First-principles data

Calculations on In3AlCdMgS8 (R3m) with WC (remark: doubtful: it includes the strain energy of another functional's geometry) yield a mixing enthalpy with respect to F-43m MgCdIn4S8 and F-43m MgCdAl4S8 of 10.24 meV per atom. Calculations on neutral Se_i in Sn2S3Se (Ima2) (relative to the pure elements, supercell of 24 atoms) with DFT (PBE) yield an energy of formation of 1.34 eV. With r2SCAN+rVV10, we obtain for MoTaS2Se2 (P3m1) (ε_biaxial = -1.5%, strain plane (0001)) a density of states within about 0.4 eV of the Fermi energy of 0.339 states/eV per atom. Calculations on Ti_Zr in Zr-V compound ZrV2 (I4_1/amd) (biaxial ε∥ = -1.2% on (001), doping level 1/8) with DFT (PBEsol) yield a density of states within about 0.4 eV of the Fermi energy of 1.744 states/eV per atom. Calculations on a (010)-oriented surface of gold oxide Au2O3 (Fdd2) (12.8 Å thin film) with DFT (PBEsol) yield an electron affinity χ of 6.32 eV. Calculations on Bi_Sn in hafnium tin sulfide HfSn3S8 (R-3m) (substitution level 1/6) with DFT (PBEsol) (remark: doubtful: it includes the strain energy of another functional's geometry) yield a ΔE_sub of 1.05 eV. Calculations on neutral N_i in wurtzite AlN (36-atom host supercell, N-rich regime) with DFT (PBE) (remark: doubtful) yield an energy of formation of 4.83 eV. With r2SCAN meta-GGA, we obtain for Mg4Sn3SiN8 (R3m) a mixing enthalpy with respect to R3m MgSnN2 and R3m MgSiN2 of 14.81 meV per atom. In the lab, bulk GaP (F-43m) shows a smallest direct gap of 2.78 eV (E0 end point of the alloy series). Calculations on the zinc-blende GaP(110) surface (3.8 Å thin film) with PBE+D4 yield a theoretical smallest direct gap of 2.066 eV. With DFT (PBEsol), we obtain for the hexagonal close-packed Ru(0001) surface (8.6 Å thin film) (remark: doubtful: it includes the strain energy of another functional's geometry) a surface energy of 3.09 J m⁻². Calculations on the (100) surface of Pb4SnS5 (I4/mmm) (6.3 Å film) with DFT (PBE) yield an E_vac − EF of 3.89 eV. Calculations on Ge_Al (next to 9 Al and 5 Ru) in Ru-Al compound Ru2Al3 (I4/mmm) (substitution level 1/15) with DFT (PBEsol) yield a density of states within about 0.4 eV of the Fermi energy of 0.298 states/eV per atom. With DFT (PBEsol), we obtain for the indium gallium scandium nitride In3GaSc2N6 (Cm) a me* of 0.18 m_e. With DFT (PBEsol), we obtain for ZnCdAsI (R3m) (remark: doubtful) an arithmetic mean of the Voigt and Reuss shear moduli of 6.76 GPa, an aggregate Young's modulus Y (VRH) of 18.84 GPa, an elastic modulus C11 of 59.18 GPa, an elastic modulus C12 of 49.23 GPa, an elastic modulus C13 of 11.53 GPa and an elastic modulus C33 of 33.23 GPa. Calculations on a (0001)-oriented surface of indium sulfide In2S3 (R-3c) (8.8 Å thin film) with DFT (PBEsol) yield an electron affinity χ of 5.09 eV. With MACE-MPA-0 (machine-learned potential), we obtain for Ag_Mg in Mg-Al compound Mg2Al5 (I4/mmm) (substitution level 1/10) a ΔE_sub of -0.18 eV. Calculations on a (10-10)-oriented surface of Y-In compound Y2In (P6_3/mmc) (18.5 Å thin film) with DFT (PBEsol) yield a density of states within about 0.2 eV of the Fermi energy of 1.131 states/eV per atom. With DFT (PBE), we obtain for neutral O_i in thortveitite-type Mg2As2O7 (33 atoms/cell) a total spin moment ms of the cell of 2 μB and a maximum local spin moment of 1.019 μB. With rSCAN, we obtain for GaAl3PAs3 (Amm2) a theoretical energy gap of 1.62 eV. With rSCAN, we obtain for a (0001)-oriented surface of platinum silicide Pt2Si3 (P6_3/mmc) (12.0 Å thin film) an E_vac − EF of 4.40 eV. With PBE+D3, we obtain for a neutral Lu vacancy in LuSi2 (P6/mmm) (36-atom cell, Si-rich) (remark: doubtful: it includes the strain energy of another functional's geometry) an energy of formation of 1.62 eV. With DFT (PBE), we obtain for the vanadium tungsten nitride VWN2 (P-6m2) (remark: without LO-TO splitting) a top zone-centre optical mode of 617 cm⁻¹. With DFT (PBEsol), we obtain for a (100)-oriented surface of Lu-Pd-Pb compound Lu2Pd2Pb (P4/mbm) (11.5 Å thin film) a theoretical energy gap of 0.00 eV. Calculations on the hafnium zirconium titanium oxide HfZr2TiO8 (P-42m) with DFT (PBEsol) (remark: doubtful: it includes the strain energy of another functional's geometry) yield a mixing enthalpy with respect to P-43m Zr3TiO8 and P-43m Hf3TiO8 of 0.204 meV per atom.